Computed values

An isolated sheet of Sn$_{3}$SSe$_{5}$ was studied in hybrid DFT (HSE06), where its theoretical band gap equals 1.53 eV.
Within AM05, CrMo$_{2}$N$_{3}$ [Cmc2$_{1}$] ((001)-plane biaxial strain: +2.4%) is found to have a theoretical band gap of 0.00 eV.
AlInSc$_{2}$O$_{6}$ [P$\bar{6}$m2] (P = 16 GPa) was studied in hybrid DFT (HSE06), where its theoretical band gap equals 4.71 eV.
Zn3Sn5O8 [P4mm] was studied in PBEsol+D3, where its theoretical band gap equals 0.00 eV.
Zr$_{3}$SrPb$_{2}$O$_{9}$ [P4/mmm] was studied in hybrid DFT (HSE06), where its theoretical band gap equals 3.94 eV.
NbTa$_{3}$O$_{10}$ [Amm2] (ε_[100] = +0.5%, uniaxial) was studied in hybrid DFT (HSE06), where its theoretical band gap equals 4.17 eV.
cubic perovskite yttrium orthoaluminate (P = 10 GPa) was studied in DFT (LDA), where its theoretical band gap equals 2.86 eV.
Within hybrid DFT (HSE06), Ga$_{2}$ScBN$_{4}$ [Pm] is found to have a theoretical band gap of 3.41 eV.
MoVTaO$_{8}$ [Cm] (ε_[001] = -2%, uniaxial) was studied in DFT (r2SCAN), where its theoretical band gap equals 1.43 eV.
Sn$_{3}$Si [P3m1] ((0001)-plane biaxial strain: -3%) was studied in HSE03 (remark: doubtful: the step to a band edge, which was taken from another method's bands, may not hold here), where its theoretical band gap equals 0.00 eV.
Within HSE06@PBE, Zr$_{2}$CaSrO$_{6}$ [P4/mmm] is found to have a theoretical band gap of 5.19 eV.
Zn$_{5}$CdS$_{3}$Se$_{3}$ [P3m1] (shear strain of +0.75% between the [1$\bar{1}$00] and [11$\bar{2}$0] directions) was studied in optB88-vdW, where its theoretical band gap equals 1.01 eV.
Al$_{6}$GaYO$_{12}$ [P1] was studied in HSE03, where its theoretical band gap equals 5.24 eV.
Within hybrid DFT (HSE06), lead magnesium nitride (PbMg2N2) [No. 164] (in the CaMg2N2 lattice) (remark: doubtful: the step to a band edge, which was taken from another method's bands, may not hold here) is found to have a theoretical band gap of 0.56 eV.
VAsBr [Cmmm] was studied in HSE03, where its theoretical band gap equals 0.00 eV.
In2PAs [P3m1] was studied in HSE06@PBE, where its theoretical band gap equals 0.91 eV.
Within HSE06@PBE, SrCaSTe [R3m] (+2% uniaxial strain along [0001]) is found to have a theoretical band gap of 2.36 eV.
Within hybrid DFT (HSE06), SnGeTiSiO$_{8}$ [Imm2] (keeping the SnGeHfSiO$_{8}$ lattice) is found to have a theoretical band gap of 3.40 eV.
Within DFT-PBEsol, NbHfN$_{2}$ [Imma] is found to have a theoretical band gap of 0.00 eV.
As measured, unstrained CdTe (F-43m) has a band gap of 1.5 eV (bulk). Within hybrid DFT (HSE06), zinc-blende CdTe [F-43m] (+1.6% uniaxial strain along [001], other dimensions held) is found to have a theoretical band gap of 1.39 eV.
Within DFT (LDA), ZnCd$_{3}$Te$_{4}$ [Pm] is found to have a theoretical band gap of 0.47 eV.
PbHfBa$_{2}$O$_{6}$ [P4/mmm] (ε_[001] = +2.4%, uniaxial) was studied in WC, where its theoretical band gap equals 0.19 eV.
As measured, unstrained SrHfO3 (cubic perovskite, Pm-3m) has a band gap of 6.1 eV. Within DFT (r2SCAN), strontium hafnate [P4/mbm] (ε_[110] = -0.75%, uniaxial) is found to have a theoretical band gap of 4.26 eV.
Sb$_{4}$Se$_{3}$SI$_{4}$ [Pm] (ε_[100] = +1%, uniaxial) was studied in DFT (r2SCAN), where its theoretical band gap equals 1.56 eV.
Within DFT-PBEsol, Al$_{3}$Ga$_{3}$NAs$_{5}$ [Pm] (ε_[001] = -1.2%, uniaxial) is found to have a theoretical band gap of 0.00 eV.
Within PW91, AlGa$_{2}$InAs$_{4}$ [P$\bar{4}$m2] (ε_[100] = -3.6%, uniaxial) (remark: doubtful: the gap is so narrow that the bands may be crossed or inverted) is found to have a theoretical band gap of 0.07 eV.
An isolated sheet of GeSSe (keeping the SnSSe lattice) was studied in DFT-PBE, where its theoretical band gap equals 0.35 eV.
Experiment gives SnSSe (alloy, P-3m1) a band gap of 1.59 eV (nanostructure, diffuse reflectance). Within PBE0, SnSSe [Cc] (ε_[010] = -0.8%, uniaxial) is found to have a theoretical band gap of 3.18 eV.
Within PBE0@PBE, MoWO$_{4}$ [Cm] (P = 3 GPa) is found to have a theoretical band gap of 2.22 eV.
Within HSEsol, GeBi3SbS7 [P3m1] is found to have a theoretical band gap of 0.94 eV.
Within DFT (LDA), Hg$_{2}$RhMn [Fm$\bar{3}$m] (P = 3 GPa) is found to have a theoretical band gap of 0.00 eV.
In experiments on Al3GaO6 (alloy, R-3c), the band gap is 7.88 eV (film, XPS energy-loss onset). Within DFT-PBEsol, Al$_{3}$GaO$_{6}$ [R$\bar{3}$] (R$\bar{3}$ configuration, 12% heteroatomic pairs) is found to have a theoretical band gap of 4.82 eV.